Within r²SCAN+rVV10, a neutral Si vacancy in stannite Cu2CdSiTe4 (I-42m) (Si-rich) (remark: ends as Cu on Si's site, 4.2 Å from a vacancy of Cu) is found to have a net magnetic moment change Δμ of 0.0 Bohr magnetons. Within DFT (r2SCAN), Sc<sub>2</sub>MgFeC (P4/mmm, tetragonal) is found to have an antiferromagnetic transition temperature of 277 K, a mean-field ordering temperature of 611 K, a Weiss temperature of -787 K, a magnon bandwidth of 195 meV, a highest magnon speed of 130 km s⁻¹ and a minimum spin-wave velocity of 35 km s⁻¹. W on Nb's site in Ca2LaNbO6 (Pc) was studied in r²SCAN with HSE06 band edges, where its E(+1/0) - E<sub>VBM</sub> equals 4.08 eV, its E<sub>CBM</sub> - E(+1/0) equals 1.02 eV, its E(0/-1) - E<sub>VBM</sub> equals 4.51 eV and its E<sub>CBM</sub> - E(0/-1) equals 0.59 eV. The 197Au Mössbauer spectrum of Ba<sub>2</sub>AuZn<sub>4</sub>Al<sub>3</sub> (P-4m2, tetragonal) was studied in DFT (r2SCAN), where its quadrupole splitting ΔE<sub>Q</sub> of Au equals 3.10 mm/s, its Au-site V<sub>zz</sub> equals 29.2 ×10²¹ V/m² and its asymmetry parameter of the electric field gradient at Au equals 0.00. Within r²SCAN+rVV10, Cu<sub>2</sub>Au<sub>2</sub>Se<sub>7</sub> (P-1, triclinic) is found to have an Au-site V<sub>zz</sub> of 22.9 ×10²¹ V/m² and an asymmetry parameter of the electric field gradient at Au of 0.26. Ca<sub>3</sub>Pb (Pm-3m, cubic) was studied in HSE06 + SOC, where its σ/τ at zero doping and T = 300 K equals 13 ×10¹⁸ per Ω m s, its σ/τ at zero doping and T = 600 K equals 16 ×10¹⁸ per Ω m s and its σ/τ at zero doping and T = 900 K equals 22 ×10¹⁸ per Ω m s. CaAu<sub>2</sub>AlSi (I-4m2, tetragonal) was studied in DFT (r2SCAN), where its Au-site V<sub>zz</sub> equals 10.7 ×10²¹ V/m² and its asymmetry parameter of the electric field gradient at Au equals 0.18. Within r²SCAN + SOC, Cr<sub>2</sub>CoIr<sub>9</sub> (P4/mmm, tetragonal) is found to have a m<sub>orb</sub>(Co) for M ∥ c of 0.085 Bohr magnetons and a μ<sub>orb</sub> of Co (spins ∥ [110]) of 0.093 Bohr magnetons. Within r²SCAN + SOC, CoPd<sub>9</sub>Zn<sub>2</sub> (P4/mmm, tetragonal) is found to have a magnetic anisotropy constant K of 0.38 MJ/m³ and a MCA energy of 0.41 meV per magnetic atom. Within r²SCAN + SOC, GdGaF<sub>6</sub> (R-3, rhombohedral) is found to have a m<sub>orb</sub>(Gd) for M ∥ c of 0.015 Bohr magnetons and a local orbital moment on Gd for spin quantisation along the a axis of 0.016 Bohr magnetons. Within DFT (r2SCAN), the 197Au Mössbauer spectrum of Ca<sub>3</sub>Au<sub>2</sub>Al<sub>4</sub> (C2/m, monoclinic) is found to have a quadrupole splitting ΔE<sub>Q</sub> of Au of 2.10 mm/s, an Au-site V<sub>zz</sub> of 17.6 ×10²¹ V/m² and an asymmetry parameter of the electric field gradient at Au of 0.90. Within r²SCAN + SOC, SrCa<sub>3</sub>Si<sub>2</sub> (Pmc2<sub>1</sub>, orthorhombic) (remark: The undoped crystal's own electrons and holes change the coefficient by 10 μV/K or more up to 10¹⁸ per cm³ at 600 K and up to 10¹⁹ at 900 K, and the second set's often at heavier doping and lower temperature too. Those values, of which some even have their sign reversed, hang on the gap, and on giving electrons and holes the same relaxation time. r2SCAN usually makes a gap too narrow. HSE06 gives these bands a gap of 0.81 eV) is found to have a ratio of a-axis electrical conductivity to relaxation time at room temperature without doping of 1.3e-05 ×10¹⁸ per Ω m s and an undoped electrical conductivity over relaxation time along the b axis at room temperature of 2.9e-06 ×10¹⁸ per Ω m s. NiAu3Bi8 (R-3) was studied in r²SCAN+rVV10, where its magnitude of C<sub>Q</sub>(Au) equals 37.5 MHz and its highest zero-field quadrupole resonance frequency of the Au nuclei equals 19.4 MHz. Within r²SCAN+rVV10 with HSE06 band edges, PbI2 on MgAl2Se4 is found to have an electron barrier from the bottom layer into the top layer of -1.060 eV. Within r²SCAN+rVV10, the 197Au Mössbauer spectrum of CsAuI<sub>2</sub>Cl<sub>2</sub> (P2<sub>1</sub>/c, monoclinic) is found to have a quadrupole splitting ΔE<sub>Q</sub> of Au of 1.11 mm/s, an Au-site V<sub>zz</sub> of 10.1 ×10²¹ V/m² and an asymmetry parameter of the electric field gradient at Au of 0.49. Within r²SCAN+U, CaZnFe(AsO<sub>4</sub>)<sub>2</sub>(O<sub>2</sub>) (P-1, triclinic) is found to have a maximum integrated spin magnetization within an atomic sphere of 3.93 Bohr magnetons. MnAu<sub>6</sub>Zn<sub>12</sub> (R-3, rhombohedral) was studied in DFT (r2SCAN), where its Au-site V<sub>zz</sub> equals 14.8 ×10²¹ V/m² and its asymmetry parameter of the electric field gradient at Au equals 0.54. Rh4Pt4Sb (I4/mmm) was studied in DFT (r2SCAN), where its Rh-site V<sub>zz</sub> equals -0.57 ×10²¹ V/m², its asymmetry parameter of the electric field gradient at Rh equals 0.56, its Pt-site V<sub>zz</sub> equals -3.11 ×10²¹ V/m² and its asymmetry parameter of the electric field gradient at Pt equals 0.23. Within r²SCAN + SOC, Fe<sub>2</sub>CoGe (P4/mmm, tetragonal) is found to have a m<sub>orb</sub>(Fe) for M ∥ c of 0.053 Bohr magnetons and a local orbital moment on Fe for spin quantisation along the a axis of 0.055 Bohr magnetons. Within GW (G0W0 from r²SCAN), AgTaO(SeO3)2 (Cmcm) is found to have a computed band gap E<sub>g</sub> of 4.61 eV. When it is measured, the band gap is 3.55 eV (powder, 295 K, diffuse reflectance). a-Al<sub>0.8</sub>Si<sub>0.2</sub>O<sub>1.6</sub> deposited on SiGe<sub>3</sub> was studied in DFT (r2SCAN) (remark: a learned potential made the glass; this method failed its lab check), where its volumetric mass density of the gate dielectric equals 2.727 g/cc and its gate dielectric optical permittivity ε<sub>opt</sub> equals 2.516. Within r²SCAN + SOC, InVF<sub>6</sub> (P-31c, trigonal) is found to have a m<sub>orb</sub>(V) for M ∥ c of -0.027 Bohr magnetons and a μ<sub>orb</sub> of V (spins ∥ [1 −1 0]) of -0.038 Bohr magnetons. Within DFT (r2SCAN), the 197Au Mössbauer spectrum of PdCuAgAu (P4mm) is found to have a quadrupole splitting ΔE<sub>Q</sub> of Au of 0.36 mm/s, an Au-site V<sub>zz</sub> of 3.44 ×10²¹ V/m² and an asymmetry parameter of the electric field gradient at Au of 0.00. PtBe12 (I4/mmm) was studied in DFT (r2SCAN), where its Pt-site V<sub>zz</sub> equals 4.77 ×10²¹ V/m² and its asymmetry parameter of the electric field gradient at Pt equals 0.00. Within r²SCAN+rVV10, CaYAuTe3 (Cmcm) is found to have an Au-site V<sub>zz</sub> of 7.86 ×10²¹ V/m², an asymmetry parameter of the electric field gradient at Au of 0.60, a magnitude of C<sub>Q</sub>(Au) of 104 MHz and a highest zero-field quadrupole resonance frequency of the Au nuclei of 55.0 MHz. Ti2VGa3 (Immm) was studied in DFT (r2SCAN), where its antiferromagnetic transition temperature equals 225 K. Within DFT (r2SCAN), TaMoIrPt (Pmmm, orthorhombic) is found to have an asymmetry parameter of the electric field gradient at Ta of 0.63, a Mo-site V<sub>zz</sub> of 3.53 ×10²¹ V/m² and an asymmetry parameter of the electric field gradient at Mo of 0.31. Within DFT (r2SCAN), Cu<sub>2</sub>AuInS<sub>4</sub> (I-42m, tetragonal) is found to have an rms atomic displacement of copper per Cartesian direction at 298 K of 0.128 Å, an rms atomic displacement of gold per Cartesian direction at 298 K of 0.191 Å, an rms atomic displacement of indium per Cartesian direction at 298 K of 0.120 Å and an rms atomic displacement of sulfur per Cartesian direction at 298 K of 0.118 Å. Within GW (G0W0 from HSE06), MgCuP (Pnma, orthorhombic) is found to have a computed band gap E<sub>g</sub> of 0.73 eV. a vertical SnSe/BiTeI heterostructure of monolayers was studied in HSE06 with a spin-orbit shift (remark: unreliable, as it has next to no gap), where its computed E<sub>g</sub>(bottom layer) equals 0.974 eV and its computed E<sub>g</sub>(top layer) equals 1.510 eV. Within r²SCAN with HSE06 band edges, Ca<sub>Hf</sub> in Ca<sub>2</sub>HfO<sub>4</sub> (Pbam, orthorhombic) (growth conditions giving the lowest defect formation energy) (remark: further charges may be stable) is found to have a formation energy with the Fermi level at midgap of -0.17 eV. CaNiN (P42/mmc) was studied in DFT (r2SCAN), where its 3d orbital population per Ni atom (occupied states) equals 8.7, its occupied Ni 3d band center relative to the Fermi level equals -2.16 eV, its 2p orbital population per N atom (occupied states) equals 4.6 and its occupied N 2p band center relative to the Fermi level equals -4.08 eV.